DFT results

Fe3CoNi8 in Cmmm was studied in PBEsol, where its cell volume per atom equals 10.6 Å³/atom.
Within PBEsol, ordered Cs2MgSn0.5Si0.5 in Amm2 is found to have a cell volume per atom of 42.9 Å³/atom.
Hf2Ir2Co2ZnIn in P-4m2 was studied in MS0, where its cell volume per atom equals 15.3 Å³/atom.
Within PET-OMAD-S (machine-learned potential), HgSnBi2 in Fm-3m (4.5 GPa) is found to have a cell volume per atom of 25.5 Å³/atom.
Nd2Co2Al in Immm (20 GPa) was studied in PBEsol, where its cell volume per atom equals 15.1 Å³/atom.
Within PET-OMat-S (machine-learned potential), MnPd9Au2 in P4/mmm is found to have a cell volume per atom of 15.6 Å³/atom.
Within PBEsol+U, AuScO2 in R-3m is found to have a cell volume per atom of 13.5 Å³/atom.
Within MACE-MPA-0 (machine-learned potential), Mn2Co3Au3 in Pmmm is found to have a cell volume per atom of 14.4 Å³/atom.
CsNaMnCl4Br2 in I-4m2 was studied in HSE06, where its cell volume per atom equals 29.8 Å³/atom.
Within Stillinger-Weber (force field), Cd4S2SeTe in P3m1 (-3% uniaxial strain along [0001]) is found to have a cell volume per atom of 27.2 Å³/atom.
C10H14MgN4O8 in P-1 (2 GPa) was studied in PET-MAD-S 1.6+D3(BJ) (machine-learned potential), where its cell volume per atom equals 8.3 Å³/atom. Experiment gives C10H14MgN4O8 (P-1) at ambient pressure a volume of 9.69 Å³/atom (293 K, diffraction).
Within PBEsol, covellite CuS in P63/mmc is found to have a cell volume per atom of 16.4 Å³/atom. Experiment gives it a volume of 17.01 Å³/atom (diffraction).
Within PET-OMat-S (machine-learned potential), Ni2AgAuSe8 in C2/m is found to have a cell volume per atom of 21.7 Å³/atom.
Within PET-OMAD-S (machine-learned potential), ordered Si0.5Ge0.25Sn0.25 in Pmm2 is found to have a cell volume per atom of 23.9 Å³/atom.
C23H25NO4 in P-1 (2 GPa) was studied in HSE06+D3, where its cell volume per atom equals 8.3 Å³/atom. In experiments on C23H25NO4 (P-1) at ambient pressure, the volume is 9.66 Å³/atom (173 K, diffraction).
C4Cl6Ge2O4Ru in P21/c (1 GPa) was studied in HSE06+D3, where its cell volume per atom equals 20.9 Å³/atom. Measurements on C4Cl6Ge2O4Ru (P21/c) at ambient pressure find a volume of 22.58 Å³/atom (diffraction).